At the PBEsol level, barium hexafluoroiridate(IV) in R-3m, rhombohedral shows a total magnetic moment per atom of 0.12 μ_B/atom.

At the r2SCAN level, the Co-Ni-Pd compound Co5Ni3Pd2 in Amm2, orthorhombic shows a total magnetic moment per atom of 1.23 μ_B/atom.

At the r2SCAN level, Ir3Co4 in Immm (at 9 GPa) shows a total magnetic moment per atom of 1.34 μ_B/atom.

At the PBEsol level, the Mn-Co-In compound Mn2Co3In in Cmmm, orthorhombic shows a total magnetic moment per atom of 1.36 μ_B/atom.

According to HSEsol, the Cr-Co compound Cr3Co in Pm-3n, cubic has a total magnetic moment per atom of 0.74 μ_B/atom.

According to r2SCAN, barium lanthanum iron oxide (BaLaFe2O5) in P4/mmm, tetragonal (FM) has a total magnetic moment per atom of 0.94 μ_B/atom.

At the SCAN level, the Fe-Pt-Pd-Ni compound Fe2PtPdNi2 in P4/mmm, tetragonal shows a total magnetic moment per atom of 1.38 μ_B/atom.

According to LAK, NiPtAuZn in P4/mmm (spins ferromagnetic) has a total magnetic moment per atom of 0.18 μ_B/atom.

According to SOGGA, MoMn3S4 in P-43m (remark: doubtful) has a total magnetic moment per atom of 1.12 μ_B/atom.

At the WC level, the Ta-Ni compound TaNi7 in Fm-3m, cubic (+3% uniaxial deformation along [110]) shows a total magnetic moment per atom of 0.11 μ_B/atom.

According to PBEsol, ilmenite NiTiO3 in R-3 (R-3 order with 25% unlike pairs) has a total magnetic moment per atom of 0.40 μ_B/atom. Experimentally, NiTiO3 (R-3) has a saturation moment per atom of 0.446 μB (in a saturating field, 1.5 K, pulsed-field magnetisation).

At the LDA level, the Mo-Fe-Pt compound MoFe2Pt3 in P4/mmm, tetragonal (under biaxial strain of -2.4% in the (001) plane) shows a total magnetic moment per atom of 1.01 μ_B/atom.